SnGe (P63mc) was studied in DFT (PBE) (remark: doubtful), where its arithmetic mean of the Voigt and Reuss shear moduli equals 28.48 GPa, its Young's modulus E in the Hill approximation equals 70.73 GPa, its elastic constant C11 equals 85.52 GPa, its elastic constant C12 equals 28.35 GPa, its elastic constant C13 equals 20.37 GPa and its elastic constant C33 equals 101.7 GPa.
In2GaAl2As5 (Cm) was studied in MACE-MPA-0+D3(BJ) (machine-learned potential), where its arithmetic mean of the Voigt and Reuss shear moduli equals 27.30 GPa and its Young's modulus E in the Hill approximation equals 72.44 GPa.
Within PET-MAD-S 1.6+D3(BJ) (machine-learned potential), BiSb3Te6 (Pm, no. 6) is found to have an arithmetic mean of the Voigt and Reuss shear moduli of 16.37 GPa, a Young's modulus E in the Hill approximation of 41.07 GPa and a Poisson's ratio νH in the Hill approximation of 0.254. In the lab, BiSb3Te6 (alloy, R-3m) shows a shear modulus of 20 GPa (ultrasonic pulse-echo) and a Young's modulus of 52 GPa (ultrasonic pulse-echo). In the lab, Bi0.5Sb1.5Te3 (alloy, R-3m) shows a Poisson's ratio of 0.36 (polycrystal, zone melted, normal to growth direction).
Within r2SCAN meta-GGA, cubic SrSnO3 is found to have an arithmetic mean of the Voigt and Reuss shear moduli of 101.8 GPa, a Young's modulus E in the Hill approximation of 253.8 GPa, an elastic constant C11 of 324.4 GPa, an elastic constant C12 of 87.60 GPa, an elastic constant C44 of 92.09 GPa and a Poisson's ratio νH in the Hill approximation of 0.246.
Within DFT-LDA, ordered Mg0.5Zn0.25Cd0.25Cl2 (P-1, no. 2) is found to have an arithmetic mean of the Voigt and Reuss shear moduli of 14.67 GPa and a Young's modulus E in the Hill approximation of 37.61 GPa.
In6As3SbP2 (P31m, no. 157) was studied in DFT (PBEsol) (remark: doubtful), where its arithmetic mean of the Voigt and Reuss shear moduli equals 23.20 GPa, its Young's modulus E in the Hill approximation equals 61.14 GPa, its Poisson's ratio νH in the Hill approximation equals 0.318, its HV (empirical estimate) equals 3.503 GPa, its longitudinal wave velocity of the polycrystalline aggregate equals 4.013 km/s and its vt (polycrystal) equals 2.074 km/s.
MoSi2C3 (P3m1, no. 156) was studied in SevenNet-0 (machine-learned potential), where its arithmetic mean of the Voigt and Reuss shear moduli equals 64.00 GPa, its Young's modulus E in the Hill approximation equals 173.5 GPa, its elastic constant C11 equals 290.3 GPa, its elastic constant C12 equals 126.5 GPa, its elastic constant C13 equals 156.4 GPa and its elastic constant C33 equals 368.5 GPa.
ordered CuInS0.5Se1.5 (C2, no. 5) was studied in PET-MAD-S 1.6 (machine-learned potential), where its arithmetic mean of the Voigt and Reuss shear moduli equals 21.87 GPa and its Young's modulus E in the Hill approximation equals 58.55 GPa.
ordered InP0.5Sb0.5 (P3m1, no. 156) was studied in PET-OMat-S+D3(BJ) (machine-learned potential), where its arithmetic mean of the Voigt and Reuss shear moduli equals 20.38 GPa, its Young's modulus E in the Hill approximation equals 53.71 GPa, its elastic constant C11 equals 75.57 GPa, its elastic constant C12 equals 38.00 GPa, its elastic constant C13 equals 28.36 GPa and its elastic constant C33 equals 102.6 GPa.
Within PET-OMAD-S (machine-learned potential), SrCa (Pm-3m) is found to have an arithmetic mean of the Voigt and Reuss shear moduli of 8.72 GPa, a Young's modulus E in the Hill approximation of 21.73 GPa, an elastic constant C11 of 18.19 GPa, an elastic constant C12 of 12.27 GPa and an elastic constant C44 of 17.29 GPa.
Within PET-OMat-S (machine-learned potential), ScIn2Al3N6 (P31m, no. 157) is found to have an arithmetic mean of the Voigt and Reuss shear moduli of 73.72 GPa, a Young's modulus E in the Hill approximation of 190.0 GPa, a maximum zone-centre vibrational frequency of the computational cell of 694.6 cm^-1, a mixing energy relative to InAlN2 and ScAlN2 in the P3m1 structure of 2.687 meV per atom, a Poisson's ratio νH in the Hill approximation of 0.289 and a longitudinal wave velocity of the polycrystalline aggregate of 7.287 km/s.
Within PET-OMat-S (machine-learned potential), PtPd3Si2Ge2 (Cmc21, no. 36) is found to have an arithmetic mean of the Voigt and Reuss shear moduli of 50.86 GPa, a Young's modulus E in the Hill approximation of 135.8 GPa, a maximum zone-centre vibrational frequency of the computational cell of 340.7 cm^-1, a mixing energy relative to PtPd3Si4 and PtPd3Ge4 in the Cmc21 structure of 11.46 meV per atom, a Poisson's ratio νH in the Hill approximation of 0.335 and a longitudinal wave velocity of the polycrystalline aggregate of 4.692 km/s.